Computed values

Ta4WN5 (space group P-6m2), -1% uniaxial strain along [0001] | LAK | N(E) within ~0.2 eV of EF: 0.205 states/eV per atom
Sn2CGe (space group R3m) | SevenNet-0 (machine-learned potential) (remark: doubtful: it relaxed to a cell whose proportions differ from the given one's by over 8%) | formation energy per atom: 0.6 eV/atom
BaPb2Sb2 (space group Cmc21) | SCAN (remark: doubtful: it includes the strain energy of another functional's geometry) | formation energy per atom: -0.5 eV/atom
PtCu2Al3 (space group P4/mmm) | MACE-MPA-0 (machine-learned potential) | formation energy per atom: -0.4 eV/atom
PtNiCo2 (space group P4mm), on the lattice of PtNiSi2 | DFT-PBEsol | theoretical band gap: 0.0 eV
Zn4PtSeTe4 (space group P4mm) | DFT-PBE | formation energy per atom: -0.1 eV/atom
chalcopyrite CuInSe2 | DFT-PBEsol | V/N: 24 Å³ per atom [observed: volume = 24.29 Å³/atom (diffraction)]
Bi2Al4O9 (space group Pbam), -2.25% biaxial strain in the (001) plane | DFT-PBEsol | longest O–X distance (X = first-shell neighbor): 2.171 Å | εzz (z normal to the (001) plane): 1.355 %
Ga2Al2N3Sb (space group Pm) | DFT-PBEsol | formation energy per atom: -0.5 eV/atom
AlGaAs2 (space group Pmn21) | DFT-PBEsol | V/N: 23 Å³ per atom
NbOBr3 (space group C2/m), on the lattice of PaOBr3 | hybrid DFT (HSE06) | theoretical band gap: 2.5 eV
KGdC2O6 (space group C2/c) | PBE+U | V/N: 14 Å³ per atom
CsPbI2Br perovskite (space group P4/mmm) | DFT-PBEsol | formation energy per atom: -1.2 eV/atom
Hf2Ti7 (space group Amm2), +3% uniaxial strain along [100] | AM05 | V/N: 18 Å³ per atom
HfGe2SiO8 (space group P3), +2.4% biaxial strain in the (0001) plane | DFT-PBE | εzz (z normal to the (0001) plane): -0.687 %
α-NaAlO2 (space group R-3m) | DFT-PBEsol (remark: doubtful) | hole effective mass (harmonic mean over directions): 2.277 m0
Ru5Ir (space group P-6m2), +1.6% uniaxial strain along [1-100] | DFT-PBEsol | V/N: 14 Å³ per atom
Ba2RuTaO6 (space group P4/mmm) | DFT-PBEsol | magnetic moment per atom: 0.1 μB per atom
LuPt2Si2 (space group I4/mmm) | DFT (r2SCAN) | N(E) within ~0.2 eV of EF: 0.530 states/eV per atom
Zr3TiO8 (space group Amm2) | DFT (r2SCAN) (remark: doubtful) | electron band mass: 2.51 m0
hexagonal Ni2In (space group P63/mmc) | DFT (r2SCAN) | V/N: 14 Å³ per atom [observed: volume = 13.56 Å³/atom (diffraction)]
HfZr7N8 (space group C2/m) | DFT-PBE | N(E) within ~0.4 eV of EF: 0.312 states/eV per atom
WMo2N3 (space group P-3m1) | DFT (r2SCAN) | crystal density: 11.51 g/cm³ | average nearest-neighbor distance ⟨dNN⟩: 2.171 Å | unit-cell parameter a: 2.850 Å | length of lattice vector c: 17.14 Å
NaPb2Se6I (space group Fm-3m) | DFT-PBEsol | N(E) within ~0.2 eV of EF: 0.697 states/eV per atom